* SiSn (F-43m, #216), -0.75% (111) biaxial strain: DFT-HSE06 atomic volume 27 Å3/atom
* Ti2VPtN (P4/mmm): DFT-PBEsol atomic volume 13 Å3/atom
* Si2C3 (Imm2, #44), P = 2 GPa: r2SCAN+rVV10 atomic volume 10 Å3/atom
* SnSi5C2 (Pmm2): PET-OMAD-S (machine-learned potential) atomic volume 15 Å3/atom
* Na2BaSrB2O6 (Cm, #8), -1% (100) biaxial strain: DFT-r2SCAN atomic volume 13 Å3/atom
* Pt6InGe (Fmmm, #69): SevenNet-0 (machine-learned potential) atomic volume 16 Å3/atom
* LaAu (Pnma, #62): PET-OMat-S (machine-learned potential) atomic volume 28 Å3/atom
* MoRu5 (Cmmm, #65): vdW-DF-cx atomic volume 14 Å3/atom
* Cu2SnS2Te (Imm2, #44): DFT-r2SCAN atomic volume 23 Å3/atom
* CsRbAu2SSe (Amm2, #38): DFT-HSE06 atomic volume 39 Å3/atom
* perovskite KMgF3 (Pm-3m, #221): PBEsol+D3 atomic volume 13 Å3/atom [expt.: volume = 12.70 Å³/atom (diffraction)]
* HfAu4 (I4/m, #87): DFT-HSE06 atomic volume 18 Å3/atom
* BaZn2Si2O7 (Cmcm, #63): PET-OMAD-S (machine-learned potential) atomic volume 14 Å3/atom [expt.: BaZn2Si2O7 (Cmc21): volume = 13.93 Å³/atom (diffraction)]
* In2AlSe4 (I-4, #82), +0.75% (001) biaxial strain: DFT-r2SCAN atomic volume 29 Å3/atom
* HfPd8 (I4/mmm, #139): MACE-MPA-0 (machine-learned potential) atomic volume 16 Å3/atom
* B2ClBr5 (Pm, #6), P = 4 GPa: HSE06+D3 atomic volume 24 Å3/atom